| compound | symmetry | case | theory | remark | result | expt. |
|---|---|---|---|---|---|---|
| triclinic Sn3TiCa4Si4O20 | No. 2 | - | PBE0 | - | magnetic moment 0.0 μ_B/atom | - |
| MgNi2Sb | Fm-3m | (110) surface, no spin | PBEsol | - | specific surface energy 0.9 J m-2 | - |
| defect chalcopyrite Al2CdSe4 | - | - | r2SCAN | - | rigidity modulus 21 GPa; Young modulus 53 GPa | - |
| orthorhombic AlZnSbTe | No. 31 | temperature: 300, mass of: Al, mass: 200.6 | Boltzmann equation in r²SCAN+rVV10, with Al's mass set to 200.6 | - | directionally averaged κL at 300 K from the r2SCAN phonon BTE with one element's mass altered 10.61 W/(m·K); maximum directional κL at 300 K from the r2SCAN phonon Boltzmann transport equation with one element's mass modified 12.07 W/(m·K); lattice thermal conductivity along the least conductive direction at 300 K (BTE, r2SCAN, one element's atomic mass modified) 9.85 W/(m·K); r2SCAN-BTE phonon thermal conductivity anisotropy factor (highest/lowest direction) at 300 K after changing the atomic mass of one element 1.23; r2SCAN BTE isotope-pure κph at T = 300 K, averaged over directions, with one element assigned a different mass 10.75 W/(m·K); mean relative phonon linewidth at 300 K (BTE, r2SCAN, one element's mass changed) 0.92 % | - |
| tetragonal LaOBr | No. 129 | - | r2SCAN | - | density 5.94 g/cm^3; energy above the lowest-energy combination of other phases -161 meV/atom; energy of cohesion 6.00 eV atom⁻¹ | density 6.11 g/cm³ (PbFCl type, X-ray density from lattice constants, X-ray diffraction) |
| SrCoRuO5 | P21/c | - | r2SCAN | - | TDDFT reflectance at 58.4 nm 6.3 %; TDDFT reflectance at 30.4 nm 1.62 %; absorption length at 58.4 nm (TDDFT) 8.7 nm; absorption length at 30.4 nm (TDDFT) 15.2 nm | - |
| monoclinic Hg2TeO4 | No. 14 | - | r²SCAN+rVV10 | - | magnetic moment 0.0 μ_B/atom | - |
| double perovskite InBa2SbO6 | - | start: r²SCAN | G0W0@r²SCAN | - | smallest direct quasiparticle gap from G0W0 on top of r2SCAN 3.09 eV; offset of the smallest direct gap above the band gap in G0W0 starting from r2SCAN 0.00 eV | - |
| half-Heusler FeTaSb | - | - | r2SCAN | - | cell volume per atom 17 Å³ per atom | - |
| monoclinic CrLiBr4 | No. 13 | temperature: 300 | r²SCAN+rVV10 | - | relative weight of four-phonon processes in the scattering of heat-conducting phonons at 300 K (r2SCAN Boltzmann transport) 8.9 %; phonon mean-free-path at a normalised accumulated thermal conductivity of 0.5 at 300 K (Peierls–Boltzmann equation, r²SCAN) 22.4 nm | - |
| cubic Ti3SiO8 | No. 215 | temperature: 300 | HSE06 | - | lattice thermal conductivity along the c axis at 300 K (BTE, HSE06) 3.51 W/(m·K) | - |
| tetragonal VHgLiO4 | No. 113 | - | r²SCAN+rVV10 | - | magnetic moment 0.0 μ_B/atom | - |
| monoclinic MnBaP2O7 | No. 14 | - | r²SCAN+U | - | maximum local magnetic moment 4.18 Bohr magnetons; magnetization 0.00 T; E(lowest non-FM order) − E(FM) -1 meV per magnetic atom | - |
| trigonal Y2O4 | No. 164 | - | r2SCAN | - | density 4.92 g/cm^3; energy above the lowest-energy combination of other phases 124 meV/atom | - |
| In6S7 | P21/m | - | HSE06 with spin-orbit coupling | - | theoretical E_gap 0.7 eV | band gap 0.75 eV (intrinsic dark conductivity) |
| monoclinic Mg6SeS5 | No. 12 | - | DD-r²SCANH with spin-orbit coupling | - | theoretical E_gap 4.3 eV | - |
| cubic Os4Sc3Pa(1 1 1) surface | No. 229 | - | r2SCAN | - | specific surface energy 2.2 J m-2 | - |
| orthorhombic Li2GeO3 | No. 36 | temperature: 300 | PBEsol | - | largest eigenvalue of the κl tensor at 300 K (Peierls–Boltzmann equation, DFT-PBEsol) 15.37 W/(m·K); directionally averaged isotopically pure lattice thermal conductivity κ_lat at 300 K from the Boltzmann transport equation with the PBEsol functional 12.06 W/(m·K); relative contribution of four-phonon processes to the scattering of heat-carrying modes at 300 K, from the Boltzmann transport equation with the PBEsol functional 6.1 %; phonon mean free path at 50% cumulative lattice thermal conductivity at 300 K (BTE, PBEsol) 45.7 nm; κ_lat (a axis, 300 K, PBEsol BTE) 9.10 W/(m·K); lattice thermal conductivity along the b axis at 300 K from the Boltzmann transport equation with PBEsol 10.88 W/(m·K) | - |
| 6H-perovskite Os2Ba3LiO9 | - | - | r2SCAN | - | bulk modulus B0 94 GPa | - |
| orthorhombic Zn2NCl | No. 33 | - | r²SCAN, harmonic | - | minimum optical phonon frequency at q = 0 (r2SCAN, imaginary given as negative) -9 cm⁻¹; highest zone-centre mode frequency from r²SCAN, neglecting LO–TO splitting 726 cm⁻¹; r2SCAN minimum phonon frequency ω_min over cell-doubling modes (< 0 if imaginary) 15 cm⁻¹; highest lattice vibrational frequency from the r2SCAN meta-GGA 765 cm⁻¹ | - |
| orthorhombic GaHgSbTe | No. 31 | temperature: 300, grain: 20 | r²SCAN+rVV10 | - | relative weight of four-phonon processes in the scattering of heat-conducting phonons at 300 K (r2SCAN Boltzmann transport) 29.5 %; phonon mean-free-path at a normalised accumulated thermal conductivity of 0.5 at 300 K (Peierls–Boltzmann equation, r²SCAN) 13.7 nm | - |
| cubic Si3As4 | No. 215 | - | r2SCAN | - | cell volume per atom 22 Å³ per atom | - |
| V5Si3 | I4/mcm | - | r2SCAN | - | rigidity modulus 130 GPa; Young modulus 323 GPa | shear modulus 101 GPa, Young's modulus 257 GPa (D8m) |
| In4SnTe7 | Pmn21 | - | Boltzmann equation in r²SCAN+rVV10 | - | off-diagonal share of the lattice thermal conductivity at 300 K from r2SCAN Boltzmann transport 17.10 %; lattice thermal conductivity anisotropy ratio κ_max/κ_min at 300 K (BTE, r2SCAN) 1.74; r2SCAN BTE phonon thermal conductivity κph in the direction of poorest heat conduction at 300 K 0.42 W/(m·K); mean relative phonon linewidth at 300 K (BTE, r2SCAN) 2.35 %; r2SCAN BTE lattice thermal conductivity at 300 K, averaged over x, y and z 0.53 W/(m·K) | - |
| Be4TeO7 | F-43m | - | r2SCAN | - | ion-clamped dielectric constant (r²SCAN) 3.13 | - |
| monoclinic HgAg2GeS4 | No. 7 | - | r2SCAN | without LO-TO splitting | highest Γ-point phonon frequency 377 cm⁻¹ | - |
| orthorhombic AuLaO3 | No. 57 | - | r2SCAN | without LO-TO splitting | highest Γ-point phonon frequency 664 cm⁻¹ | - |
| orthorhombic Al2Sr3N4 | No. 52 | - | r2SCAN | - | largest eigenvalue of κ_lat (r2SCAN, phonon BTE, T = 300 K) 5.84 W/(m·K) | - |
| AlSb | F-43m | - | r²SCAN with the gap of HSE06, with independent particles | - | largest principal refractive index at 1550 nm 3.21 | - |
| cubic AlTcHf2 | No. 225 | - | r2SCAN | - | formation energy from the elements -0.4 eV atom⁻¹ | - |
| monoclinic HfPrF7 | No. 4 | - | r2SCAN | - | rigidity modulus 27 GPa; Young modulus 68 GPa | - |
| In6Se3S2 | R-3m | - | r²SCAN+rVV10 | - | formation energy from the elements -0.5 eV atom⁻¹ | - |